Computed values

HSE06 hybrid DFT gives a neutral Te interstitial in Cd3SSeTe (space group Pm) (24-atom cell) a computed largest spacing between adjacent energy levels near the Fermi level of 1.237 eV and a computed HOMO-LUMO gap of 1.237 eV.
HSEsol gives monoclinic HgCu<sub>2</sub>GeS<sub>3</sub>Se (space group #8) a computed largest spacing between adjacent energy levels near the Fermi level of 0.950 eV and a computed HOMO-LUMO gap of 0.950 eV.
HSE06 hybrid DFT gives cubic ordered Sn<sub>0.0625</sub>Ge<sub>0.0625</sub>Si<sub>0.875</sub> (space group #216) a computed largest spacing between adjacent energy levels near the Fermi level of 0.774 eV and a computed HOMO-LUMO gap of 0.774 eV.
HSE03 gives scheelite-type HfGeO<sub>4</sub> a computed largest spacing between adjacent energy levels near the Fermi level of 5.950 eV and a computed HOMO-LUMO gap of 5.950 eV.
HSE06 hybrid DFT gives karrooite (Ti<sub>2</sub>MgO<sub>5</sub>) a computed largest spacing between adjacent energy levels near the Fermi level of 4.542 eV and a computed HOMO-LUMO gap of 4.542 eV. In the lab, it shows a band gap of 3.4 eV (pseudobrookite).
M11 predicts that rhombohedral HfMgO<sub>3</sub> (space group #148) has a computed largest spacing between adjacent energy levels near the Fermi level of 12.32 eV and a computed HOMO-LUMO gap of 12.32 eV.
HSE06 hybrid DFT predicts that hexagonal diamond Si (space group #194) has a computed largest spacing between adjacent energy levels near the Fermi level of 0.993 eV and a computed HOMO-LUMO gap of 0.993 eV. Experimentally, Si (P63/mmc) has an optical gap of 1.2 eV (4H, single crystal).
HSE12 gives a neutral selenium-on-sulfur antisite defect (site 1 of 2) in monoclinic ordered CdS<sub>0.25</sub>Se<sub>0.75</sub> (space group #6) (32-atom host supercell) a computed largest spacing between adjacent energy levels near the Fermi level of 1.919 eV and a computed HOMO-LUMO gap of 1.919 eV.
B1WC predicts that orthorhombic CsIO<sub>3</sub> (space group #31) has a computed largest spacing between adjacent energy levels near the Fermi level of 4.429 eV and a computed HOMO-LUMO gap of 4.429 eV. When CsIO3 (R3m) is measured, the band gap is 4.2 eV (powder).
HSE06 hybrid DFT gives monoclinic Ga<sub>5</sub>InP<sub>2</sub>As<sub>4</sub> (space group #8) a computed largest spacing between adjacent energy levels near the Fermi level of 1.391 eV and a computed HOMO-LUMO gap of 1.391 eV.
vdW-DF3-opt1 predicts that phosphorus on the sulfur site in orthorhombic ordered WS<sub>0.5</sub>Te<sub>1.5</sub> (space group #31) (sublattice concentration 1/4) has a computed largest spacing between adjacent energy levels near the Fermi level of 0.297 eV and a computed HOMO-LUMO gap of 0.000 eV.
HSE06 hybrid DFT predicts that a neutral lead-site vacancy (site 3 of 4) in monoclinic Pb<sub>7</sub>STe<sub>6</sub> (space group #12) (42-atom host supercell) has a computed largest spacing between adjacent energy levels near the Fermi level of 1.265 eV and a computed HOMO-LUMO gap of 0.000 eV.
r2SCAN+rVV10 gives CsScCdBr6 (space group P312) a computed largest spacing between adjacent energy levels near the Fermi level of 3.426 eV and a computed HOMO-LUMO gap of 3.426 eV.
HSE06 hybrid DFT predicts that oxygen on the fluorine site (next to 1 Co and 2 Mg) in orthorhombic CoMgF<sub>4</sub> (space group #65) (12.5% O doping, +1% biaxial strain in the (001) plane ({001} in the parent tetragonal cell)) (remark: doubtful) has a computed largest spacing between adjacent energy levels near the Fermi level of 2.795 eV.
HSE12 gives Mg6PSe5 (space group Cm) (close pair) a computed largest spacing between adjacent energy levels near the Fermi level of 2.708 eV and a computed HOMO-LUMO gap of 2.708 eV.
AM05 gives mercury on the cadmium site in a sheet of CdI<sub>2</sub> (sublattice concentration 1/16) a computed largest spacing between adjacent energy levels near the Fermi level of 2.183 eV and a computed HOMO-LUMO gap of 2.183 eV.
HSE06 hybrid DFT gives cadmium on the lithium site in hexagonal AgBa<sub>2</sub>LiP<sub>2</sub> (space group #187) (sublattice concentration 1/4) a computed largest spacing between adjacent energy levels near the Fermi level of 0.667 eV and a computed HOMO-LUMO gap of 0.000 eV.
HSE06 hybrid DFT predicts that carbon on the nitrogen site in tetragonal TaKN<sub>2</sub> (space group #122) (sublattice concentration 1/16) has a computed largest spacing between adjacent energy levels near the Fermi level of 1.798 eV, a computed HOMO-LUMO gap of 1.133 eV, a net spin magnetization integrated over the cell of 1 μB and a largest atomic spin magnetic moment of 0.304 μB. Measurements on undoped TaKN2 (Pbca) find a band gap of 2.5 eV (powder, diffuse reflectance).
HSE06 hybrid DFT predicts that a nanosheet of Bi<sub>2</sub>Sb<sub>2</sub>S<sub>3</sub>Te<sub>3</sub> has a computed largest spacing between adjacent energy levels near the Fermi level of 0.548 eV and a computed HOMO-LUMO gap of 0.548 eV.
HSE06 hybrid DFT predicts that bromine on the selenium site (next to 2 Ag, 3 Ca and 1 Y) in monoclinic AgYCa<sub>2</sub>Se<sub>4</sub> (space group #10) (sublattice concentration 1/16) has a computed largest spacing between adjacent energy levels near the Fermi level of 1.765 eV and a computed HOMO-LUMO gap of 0.000 eV.
DFT (PBEsol) predicts that Ag substituting for Mg in MgCd3S2Se2 (space group R3m) (1 in 4) has a computed largest spacing between adjacent energy levels near the Fermi level of 0.885 eV and a computed HOMO-LUMO gap of 0.000 eV.
DD-RSH-CAM gives a neutral sulfur-on-selenium antisite defect (site 2 of 2) in monoclinic ordered CdS<sub>0.4</sub>Se<sub>0.6</sub> (space group #5) (40-atom host supercell) a computed largest spacing between adjacent energy levels near the Fermi level of 2.196 eV and a computed HOMO-LUMO gap of 2.196 eV.
DFT-LDA gives lead on the sodium site (site 3 of 3) in rhombohedral InNa<sub>3</sub>Cl<sub>6</sub> (space group #146) (sublattice concentration 1/9) a computed largest spacing between adjacent energy levels near the Fermi level of 2.148 eV and a computed HOMO-LUMO gap of 0.213 eV.
HSE06 hybrid DFT gives Se substituting for As in CaMn2As2 (space group P-3m1) (1 in 12) (remark: doubtful: the k-mesh, or the interpolation on it, may be too coarse) a computed largest spacing between adjacent energy levels near the Fermi level of 0.824 eV and a net spin magnetization integrated over the cell of 0.500 μB.
HSE06 hybrid DFT gives phosphorus on the arsenic site in chalcopyrite CdGeAs<sub>2</sub> (space group #122) (sublattice concentration 1/16) a computed largest spacing between adjacent energy levels near the Fermi level of 0.511 eV and a computed HOMO-LUMO gap of 0.511 eV. Experiment gives undoped CdGeAs2 (chalcopyrite, I-42d) a band gap of 0.55 eV.
HSE06+D3(BJ) predicts that a neutral bromine-site vacancy (site 2 of 2) in triclinic PtBr<sub>2</sub>I<sub>2</sub> (space group #2) (30-atom host supercell) has a computed largest spacing between adjacent energy levels near the Fermi level of 1.276 eV, a computed HOMO-LUMO gap of 1.276 eV, a net spin magnetization integrated over the cell of 1 μB and a largest atomic spin magnetic moment of 0.388 μB.
r2SCAN meta-GGA gives a neutral sulfur self-interstitial in trigonal Sr<sub>3</sub>SSe<sub>2</sub> (space group #164) (24-atom host supercell) a computed largest spacing between adjacent energy levels near the Fermi level of 2.651 eV and a computed HOMO-LUMO gap of 2.651 eV.
DD-RSH-CAM gives a neutral Ta vacancy (site 1 of 3) in Ta3NbO10 (space group P1) (28-atom cell) a computed largest spacing between adjacent energy levels near the Fermi level of 4.775 eV, a computed HOMO-LUMO gap of 4.775 eV, a net spin magnetization integrated over the cell of 1 μB and a largest atomic spin magnetic moment of 0.516 μB.
HSEsol gives a neutral antimony-on-copper antisite defect in rhombohedral CuCs<sub>5</sub>Sb<sub>2</sub> (space group #166) (32-atom host supercell) a computed largest spacing between adjacent energy levels near the Fermi level of 1.189 eV and a computed HOMO-LUMO gap of 1.189 eV.
r2SCAN+D3(BJ) gives monoclinic HfS<sub>3</sub> (space group #11) a computed largest spacing between adjacent energy levels near the Fermi level of 1.448 eV and a computed HOMO-LUMO gap of 1.448 eV. In experiments on it, the optical gap is 2.8 eV (ZrSe3 type, optical absorption).
HSE06 hybrid DFT predicts that Pb substituting for Tl (site 1 of 2) in ScTl2SbTe4 (space group P2/m) (1 in 8) has a computed largest spacing between adjacent energy levels near the Fermi level of 0.283 eV and a computed HOMO-LUMO gap of 0.000 eV.
HSE06 hybrid DFT predicts that a neutral aluminum-site vacancy in rhombohedral Al<sub>3</sub>CrZn<sub>2</sub>O<sub>8</sub> (space group #166) (28-atom host supercell) (remark: doubtful) has a computed largest spacing between adjacent energy levels near the Fermi level of 1.514 eV.